Calculated properties

* cubic cesium thallium molybdenum fluoride (Cs₂TlMoF₆) (Fm-3m): r2SCAN+U shear modulus 13.3 GPa, Young's modulus 35.9 GPa, Poisson ratio 0.35, density 5.40 g/cm³, hydrostatic bulk modulus 38.6 GPa, universal anisotropy index 2.5; vs lab value: density = 5.32 g/cm³ (elpasolite, powder)
* 2H-MoS2 (P63/mmc): r2SCAN+rVV10 elastic constant (C11) 230 GPa, elastic constant (C12) 62.9 GPa, elastic constant (C13) 14.2 GPa, elastic constant (C33) 38.5 GPa, elastic constant (C44) 9.7 GPa; vs lab value: C11 = 238 GPa, C13 = 23 GPa, C33 = 52 GPa (2H, picosecond interferometry), C44 = 18.6 GPa
* cubic TaCu₃Po₄ (P-43m): r2SCAN shifted to the HSE06 gap + spin-orbit coupling direct absorption at 589 nm 15 per μm, efficiency of an ideal solar cell 0.5 μm thick by direct absorption 16.6 %
* tetragonal HgSnPo (P4/nmm): r2SCAN+rVV10 unscreened plasma energy of free electrons 1.90 eV, least unscreened plasma energy over polarisations 1.83 eV, lowest plasmon 12.92 eV, plasmonic quality −ε1/ε2 at 633 nm 0.19, sunlight absorbed by an opaque piece 35 %, daylight through a 10 nm film 16 %
* orthorhombic copper antimonide (CuSb₂) (Pnnm), Mössbauer hyperfine parameters of 121Sb: DFT (r2SCAN) isomer shift against InSb (Sb) -2.13 mm/s, quadrupole coupling (Sb) -3.24 mm/s, field gradient Vzz (Sb) 7.39 ×10²¹ V/m², field gradient's asymmetry (Sb) 0.59
* triclinic magnesium tantalum oxide (Mg₂Ta₂O₇) (P-1): DFT (r2SCAN) field gradient Vzz (Mg) 1.86 ×10²¹ V/m², field gradient's asymmetry (Mg) 0.75, quadrupole coupling size (Mg) 8.95 MHz, highest NQR line (Mg) 2.47 MHz, field gradient Vzz (Ta) -9.34 ×10²¹ V/m², field gradient's asymmetry (Ta) 0.86
* orthorhombic Bi₂MoO₆: DFT (r2SCAN) field gradient Vzz (Mo) -18.7 ×10²¹ V/m², field gradient's asymmetry (Mo) 0.31, quadrupole coupling size (Mo) 9.94 MHz, highest NQR line (Mo) 2.93 MHz
* triclinic C₁₂H₈MnN₂Se₃Sn (P-1): r2SCAN+rVV10 elastic constant (C11) 25.0 GPa, elastic constant (C12) 11.5 GPa, elastic constant (C13) 6.1 GPa, elastic constant (C22) 16.4 GPa, elastic constant (C23) 7.8 GPa, elastic constant (C33) 22.4 GPa